Calculated properties

Within GGA-PBEsol, GaInN2 (Cm, #8) (remark: without LO-TO splitting) is found to have a maximum zone-center phonon frequency (no LO-TO splitting) of 638 cm-1.
Experiment gives Zn2SnO4 (Fd-3m) a highest zone-centre phonon of 667 cm⁻¹ (inverse spinel, ceramic, 300 K, Raman spectroscopy). normal spinel zinc orthostannate was studied in PBEsol+U+SOC (remark: without LO-TO splitting), where its maximum zone-center phonon frequency (no LO-TO splitting) equals 684 cm-1.
HgPb2Se4Sn (P2/m, #10) was studied in PET-OMAD-S (machine-learned potential) (remark: without LO-TO splitting), where its maximum zone-center phonon frequency (no LO-TO splitting) equals 141 cm-1.
ScIr2Ga (Fm-3m) (-2% biaxial strain in the (110) plane) was studied in SevenNet-l3i5 (machine-learned potential) (remark: without LO-TO splitting), where its maximum zone-center phonon frequency (no LO-TO splitting) equals 248 cm-1.
GeScTe3 (P-31m, #162) was studied in r2SCAN+D3(BJ) (remark: without LO-TO splitting), where its maximum zone-center phonon frequency (no LO-TO splitting) equals 299 cm-1.
As6C6Mn2Ru (P-31m, #162) was studied in N12 (remark: without LO-TO splitting), where its maximum zone-center phonon frequency (no LO-TO splitting) equals 1058 cm-1.
When unstrained Ga2O3 (monoclinic beta, C2/m) is measured, the highest zone-centre phonon is 766.9 cm⁻¹ (single crystal, 293 K, polarized micro-Raman). Within r²SCAN, monoclinic gallium oxide (ε_[010] = +1%, uniaxial) (remark: without LO-TO splitting) is found to have a maximum zone-center phonon frequency (no LO-TO splitting) of 759 cm-1.
Within GGA-PBEsol, CsH2I4Na (I422, #97) (remark: without LO-TO splitting) is found to have a maximum zone-center phonon frequency (no LO-TO splitting) of 889 cm-1.